Simulation summary

Q: What does r²SCAN+rVV10 give for K3PmTb2Se6 (C2/m)?
A: The formation energy is -2.05 eV/atom.

Q: What does DFT-HSE06 give for Sr5Mo2P7 (P-1)?
A: The calculated least direct gap is 1.05 eV and the calculated band gap with spin-orbit coupling is 1.01 eV.

Q: What does r²SCAN+U give for CuMgMn3O8 (C2/m)?
A: The quadrupole coupling size (Mg) is 6.97 MHz and the highest NQR line (Mg) is 2.09 MHz.

Task: estimate the DFT-r2SCAN result for MgNiBN (P4/nmm, no. 129).
Answer: field gradient Vzz (Mg) -0.36 ×10²¹ V/m², field gradient's asymmetry (Mg) 0.00, quadrupole coupling size (Mg) 1.75 MHz, highest NQR line (Mg) 0.524 MHz, field gradient Vzz (Ni) 6.15 ×10²¹ V/m² and field gradient's asymmetry (Ni) 0.00

Task: estimate the DFT-r2SCAN result for Cu2SnP (Pmmn, no. 59).
Answer: unscreened plasma energy of free electrons 6.30 eV, least unscreened plasma energy over polarisations 5.77 eV, lowest plasmon 16.44 eV, plasmonic quality −ε1/ε2 at 633 nm 0.89, sunlight absorbed by an opaque piece 25 % and daylight through a 10 nm film 20 %

Task: estimate the DFT-r2SCAN result for WNi2Ir2 (C2/m, no. 12).
Answer: field gradient Vzz (W) 12.5 ×10²¹ V/m², field gradient's asymmetry (W) 0.61, field gradient Vzz (Ni) 1.26 ×10²¹ V/m², field gradient's asymmetry (Ni) 0.51, quadrupole coupling size (Ni) 4.96 MHz and highest NQR line (Ni) 2.58 MHz

Q: What does r²SCAN+rVV10 give for C8H20N6NiS2 (P-1, no. 2)?
A: The nearest neighbours (N–H) is 1.03 Å, the nearest neighbours (C–H) is 1.09 Å, the nearest neighbours (C–N) is 1.30 Å, the nearest neighbours (N–N) is 1.45 Å, the nearest neighbours (C–S) is 1.74 Å and the nearest neighbours (Ni–N) is 1.96 Å.

Task: estimate the DFT-r2SCAN result for Y4HfPd15 (P4/mmm, no. 123).
Answer: nearest neighbours (Hf–Pd) 2.79 Å, nearest neighbours (Pd–Pd) 2.79 Å and nearest neighbours (Y–Pd) 2.88 Å

Task: estimate the DFT-r2SCAN result for AgNO3 (R-3c, no. 167).
Answer: nearest neighbours (N–O) 1.26 Å and nearest neighbours (Ag–O) 2.45 Å

Task: estimate the r²SCAN+rVV10 result for YMnB (P4/nmm, no. 129) (remark: metallic, and in good metals electrons carry most of the heat).
Answer: bulk over shear modulus 1.46, longitudinal sound speed 5.43 km/s, transverse sound speed 3.25 km/s, mean sound speed 3.60 km/s, Debye temperature 420 K and minimum lattice thermal conductivity 1.0 W/(m K)

Task: estimate the DFT-r2SCAN result for RuRhCuSi (F-43m, no. 216).
Answer: states at the Fermi level per eV per atom of its element (Ru 4d) 1.94, states at the Fermi level per eV per atom of its element (Rh 4d) 0.98, states at the Fermi level per eV per atom of its element (Cu 3d) 0.73 and states at the Fermi level per eV per atom of its element (Si 3p) 0.13

Task: estimate the r²SCAN+U result for Rb2VO(P2O7) (P2_12_12_1, no. 19).
Answer: field gradient Vzz (V) 8.75 ×10²¹ V/m², field gradient's asymmetry (V) 0.12, quadrupole coupling size (V) 11.0 MHz and highest NQR line (V) 2.35 MHz

Q: What does DFT-r2SCAN give for Nb5Ru4Si4 (I4/m, no. 87)?
A: The interband ε2 (0.5 eV) is 61, the interband ε2 (0.75 eV) is 52, the interband ε2 (1 eV) is 43, the interband ε2 (1.25 eV) is 34, the interband ε2 (1.5 eV) is 32 and the interband ε2 (2 eV) is 33.

Q: What does r²SCAN+U give for CoSnO3 (R3c, no. 161)?
A: The magnetic moment is 0.00 μB/atom.

Q: What does r²SCAN+rVV10 give for C18H12ClN5 (P-1, no. 2)?
A: The calculated band gap is 3.26 eV.

Q: What does r²SCAN+rVV10 give for PbYCuTe3 (Cmcm)?
A: The mean Bader basin volume (Pb) is 26.5 Å³, the mean Bader basin volume (Y) is 16.0 Å³, the mean Bader basin volume (Cu) is 16.0 Å³ and the mean Bader basin volume (Te) is 38.0 Å³.

Task: estimate the DFT-r2SCAN result for EuRh2Ge2 (I4/mmm, no. 139).
Answer: magnetic moment 1.40 μB/atom

Q: What does r²SCAN+rVV10 give for (N2H6)(BF4)2 (P-1, no. 2)?
A: The quadrupole coupling size (N) is 4.11 MHz and the highest NQR line (N) is 3.13 MHz.

Task: estimate the r²SCAN+U+rVV10 shifted to the HSE06 gap result for Ti3SIBr6 (P3m1).
Answer: refractive index at 589 nm (across c) 2.56 and refractive index at 589 nm (along c) 2.23

Q: What does DFT-r2SCAN give for Sc3Ru3Ga2B (P-62m)?
A: The field gradient Vzz (Sc) is -1.31 ×10²¹ V/m², the field gradient's asymmetry (Sc) is 0.27, the quadrupole coupling size (Sc) is 6.94 MHz, the highest NQR line (Sc) is 1.48 MHz, the field gradient Vzz (Ru) is -6.05 ×10²¹ V/m² and the field gradient's asymmetry (Ru) is 0.46.

Q: What does DFT-r2SCAN give for Pd6Ge2As (P-62m)?
A: The reflectance (450 nm) is 52 %, the reflectance (550 nm) is 60 %, the reflectance (633 nm) is 60 % and the reflectance (650 nm) is 59 %.

Q: What does DFT-r2SCAN give for Mg4SnS6 (Cc)?
A: The distance to the next valence band is 0.06 eV.

Q: What does DFT-r2SCAN give for Mg2B24C (P-4n2, no. 118)?
A: The hole mass (in the ab plane) is 2.2 m_e and the hole mass (along c) is 0.40 m_e.

Task: estimate the r²SCAN+U result for FePd3O6 (Cmmm).
Answer: hole mass (along c) 1.4 m_e, hole mass (along a) 4.2 m_e and hole mass (along b) 6.0 m_e

Task: estimate the r²SCAN+rVV10 result for CsAgTcCl6 (P-31c, no. 163).
Answer: volume 32.4 Å³/atom

Q: What does DFT-r2SCAN give for KNaSi2O5 (P2_1/c, no. 14)?
A: The gap slope with pressure is 96.9 meV/GPa, the calculated gap slope with log volume is -4.26 eV, the calculated least direct gap slope with log volume is -4.26 eV and the hydrostatic bulk modulus is 43.9 GPa.

Q: What does DFT-r2SCAN give for BaGeV2O8 (P-3)?
A: The gap slope with pressure is 3.7 meV/GPa, the calculated gap slope with log volume is -0.14 eV and the hydrostatic bulk modulus is 37.7 GPa.

Q: What does DFT-r2SCAN give for FeRh5Ir2 (I4/mmm)?
A: The electrons per atom (filled shells, Fe 3d) is 6.4, the band centre from the Fermi level (filled shells, Fe 3d) is -3.63 eV, the electrons per atom (filled shells, Rh 4d) is 8.2, the band centre from the Fermi level (filled shells, Rh 4d) is -3.07 eV, the electrons per atom (filled shells, Ir 5d) is 7.8 and the band centre from the Fermi level (filled shells, Ir 5d) is -3.79 eV.

Q: What does DFT-r2SCAN give for Y3Mg3PdCuAu (P-6, no. 174)?
A: The permittivity at 633 nm (ε1) is -9.7 and the permittivity at 633 nm (ε2) is 17.

Task: estimate the DFT-r2SCAN result for YCm5N6 (C2/m).
Answer: mean Bader basin volume (Y) 13.3 Å³, mean Bader basin volume (Cm) 17.6 Å³ and mean Bader basin volume (N) 14.6 Å³

Q: What does DFT-r2SCAN give for Ag2AlF5 (Cmcm, no. 63) (remark: elastically unstable)?
A: The elastic constant (C44) is 15.3 GPa, the elastic constant (C55) is 5.6 GPa and the elastic constant (C66) is -17.1 GPa.

Task: estimate the DFT-HSE06 result for clinopyroxene SrMnGe2O6.
Answer: calculated band gap 2.95 eV
In experiments on SrMnGe2O6 (C2/c), the band gap is 3.39 eV (powder, diffuse reflectance).